Computed values

compound	space group	system	lab value	method	remark	result
YSc2In2N5	R-3m	(0001)-plane biaxial strain: -1.5%	-	PET-OMAD-S+D3(BJ) (machine-learned potential)	-	strain energy 7.213 meV/atom; mean in-plane stress (negative in compression) -6.575 GPa
Ga5AlN6	Cmmm	(001)-plane biaxial strain: -2%	-	HISS	-	calculated lowest direct bandgap 3.639 eV
CoNi5	Cmmm	-	-	HSE06 hybrid DFT	-	net spin moment 1.02 Bohr magnetons per atom
CaCuZn2Sn	Fmm2	-	-	DFT (PBEsol)	-	V/N 19.4 Å³/atom
ScPtZn	I4mm	-	-	rev-vdW-DF2	-	calculated E_g 0.00 eV
CdMg3ZnS2Te3	Cm	-2.4% biaxial strain parallel to (001), zero out-of-plane strain	-	r2SCAN meta-GGA	-	mean nearest-neighbor separation 2.492 Å; minimum first-shell distance around Te 2.612 Å; longest Te–X distance (X = first-shell neighbor) 2.801 Å
Mg2CaBN3	P63/mmc	-	-	SevenNet-0 (machine-learned potential)	-	second-order elastic constant C44 26.00 GPa; Poisson's ratio ν_H in the Hill approximation 0.344; aggregate compressional wave velocity V_P 7.165 km/s; S-wave velocity of the polycrystalline material 3.494 km/s; Debye temperature (elastic) 480.6 K
InGaAl4N3P3	Cm	-	-	r2SCAN meta-GGA	-	enthalpy of formation -0.72 eV per atom
Zr2PdAl3	R-3m	-	-	RPA@r2SCAN	-	enthalpy of formation -0.72 eV per atom
caesium tetrafluoroaluminate	P4/mmm	-	CsAlF4 (P-62m): volume 16.12 Å³/atom (diffraction)	DFT (PBEsol)	-	V/N 15.0 Å³/atom
Nb5W2	R-3m	-	-	DFT (PBEsol)	-	resistivity ρ at 300 K 12.4 μΩ cm
NbPt2	Fd-3m	same cell size and shape as NbCo2	-	DFT (PBEsol)	-	electronic density of states near the Fermi level (within about 0.2 eV) 0.747 states/eV per atom
SrTiO3	R-3	+3% biaxial strain in the (10-10) plane	unstrained SrTiO3 (Pm-3m): volume 11.85 Å³/atom (diffraction)	PET-OMAD-S+D3(BJ) (machine-learned potential)	-	V/N 13.1 Å³/atom
Hf6Ga2C	P4/mmm	-	-	MACE-MPA-0 (machine-learned potential)	without LO-TO splitting	highest phonon wavenumber at q = 0 (without LO–TO splitting) 362 cm-1
ZnSnSb2	I-42d	-1% uniaxial strain along [110]	-	HSE06 hybrid DFT	-	V/N 31.5 Å³/atom
Al2In2SnO8	C2/m	-	-	HSE06 hybrid DFT	doubtful: it includes the strain energy of another functional's geometry	ΔE_mix vs. C2/m In4SnO8 and C2/m Al4SnO8 -31.04 meV/atom